DFT results

PBE run on orthorhombic Fe2B2Si [Cmcm, No. 63] finished: V/N = 9.2 A^3/atom
GLLB-SC run on cubic potassium hexabromoselenate (K2SeBr6) [Fm-3m, No. 225], uniaxial [111] strain of -2% (remark: doubtful) finished: orientationally averaged effective hole mass (harmonic average) = 1.844 m0
PBE run on WReS4 [P-6m2] finished: electronic density of states near the Fermi level (within about 0.2 eV) = 0.505 states/eV per atom, spin polarisation near the Fermi level = 24.56 %, maximum site-projected spin moment = 0.476 Bohr magnetons
PBE run on trigonal WMoN2 [P3m1, No. 156], under biaxial strain of -3% in the (10-10) plane finished: V/N = 11.8 A^3/atom
SCAN run on orthorhombic NbTa3Si4 [Pmmm, No. 47] (remark: doubtful: it includes the strain energy of another functional's geometry) finished: E_form = -0.22 eV per atom
r2SCAN run on TaWS2Se2 [P3m1] finished: electronic density of states near the Fermi level (within about 0.2 eV) = 0.409 states/eV per atom
RPBE run on Sr2HfTiO6 [Fm-3m] (remark: doubtful: it includes the strain energy of another functional's geometry) finished: E_form = -3.17 eV per atom
rev-vdW-DF2 run on Cd4S2SeTe [Pmm2] finished: electronic density of states near the Fermi level (within about 0.2 eV) = 0.162 states/eV per atom
PBEsol run on tetragonal sodium zinc antimonide (NaZnSb) [P4/nmm, No. 129] finished: mass density = 4.880 g cm⁻³, average nearest-neighbour interatomic distance = 2.903 angstrom, a-axis lattice constant = 4.396 angstrom, lattice constant c = 7.399 angstrom, ⟨d⟩ from the Zn site to its 4 NNs = 2.748 angstrom; vs observed: a = 4.42, c = 7.478 Å (tetragonal PbClF (Cu2Sb) type, single crystal, 173 K, single-crystal X-ray diffraction)
PBE0@PBE run on BC8 carbon finished: calculated band gap = 4.31 eV; vs observed: C (diamond, Fd-3m): band gap = 5.4 eV (298 K)
PBEsol run on rhombohedral BiRuO3 [R3c, No. 161], uniaxial [0001] strain of -3% finished: a-axis lattice constant = 5.778 angstrom, lattice constant c = 12.04 angstrom, mass density = 10.25 g cm⁻³, average nearest-neighbour interatomic distance = 2.096 angstrom, shortest bond length from O to its first coordination sphere = 2.031 angstrom, maximum first-shell O–neighbour separation r_max = 2.053 angstrom
LDA run on trigonal CsRbSnF6 [P3m1, No. 156], under biaxial strain of -1% in the (10-10) plane (remark: doubtful) finished: orientationally averaged effective hole mass (harmonic average) = 1.808 m0
PBEsol run on orthorhombic Al2SeS [Pmn21, No. 31] finished: V/N = 24.2 A^3/atom
PBEsol run on trigonal CdZnSe2 [P3m1, No. 156], uniaxial [0001] strain of +0.5% finished: orientationally averaged effective hole mass (harmonic average) = 0.187 m0, ΔE vs. the undeformed cell = 0.148 meV/atom, uniaxial tensile stress (negative in compression) = 0.468 GPa
TPSS run on cubic tungsten trisulfide (WS3) [Pm-3m, No. 221] finished: electronic density of states near the Fermi level (within about 0.2 eV) = 0.644 states/eV per atom, Fermi velocity averaged over the Fermi surface = 5.201 10⁵ m/s, shear modulus (VRH average) = 42.52 GPa, E_VRH = 111.7 GPa, elastic tensor component C11 = 225.2 GPa, elastic tensor component C12 = 37.37 GPa
PBE run on Zr2Ni2In [P4/mbm] finished: V/N = 17.4 A^3/atom
MS2 run on hexagonal WBiF [P-6m2, No. 187], pressure: 1 GPa finished: electronic density of states near the Fermi level (within about 0.2 eV) = 1.127 states/eV per atom
CHGNet 0.3.0 (machine-learned potential) run on CaF2-type cobalt disilicide, pressure: 6 GPa finished: V/N = 12.4 A^3/atom; vs observed: CoSi2 (Fm-3m) at ambient pressure: volume = 12.87 Å³/atom (diffraction)
CHGNet 0.3.0 (machine-learned potential) run on rhombohedral Zr3TiZn8 [R3m, No. 160] finished: V/N = 16.5 A^3/atom
PBEsol run on cubic In2Cu [Fm-3m, No. 225], pressure: 20 GPa finished: electronic density of states near the Fermi level (within about 0.2 eV) = 0.261 states/eV per atom, Fermi velocity averaged over the Fermi surface = 13.47 10⁵ m/s
PBEsol run on tetragonal strontium aluminum tantalate (Sr2AlTaO6) [P4/mmm, No. 123], ε_biax = +2% in the (001) plane, all other strains zero finished: average nearest-neighbour interatomic distance = 2.101 angstrom, shortest bond length from Ta to its first coordination sphere = 1.959 angstrom, maximum first-shell Ta–neighbour separation r_max = 2.001 angstrom
PBE run on tetragonal MnFePd [I4mm, No. 107], constrained to the MnFeNi lattice finished: magnetic moment = 0.00 μB per atom
r2SCAN run on PbMg4SeTe4 [R3m] finished: mass density = 4.322 g cm⁻³, average nearest-neighbour interatomic distance = 2.760 angstrom, a-axis lattice constant = 4.510 angstrom, lattice constant c = 58.49 angstrom, ⟨d⟩ from the Mg site to its 4 NNs = 2.753 angstrom
PBEsol run on rhombohedral Li8VO6 [R-3, No. 148], under biaxial strain of +1.5% in the (0001) plane finished: out-of-plane strain normal to (0001) = -0.979 %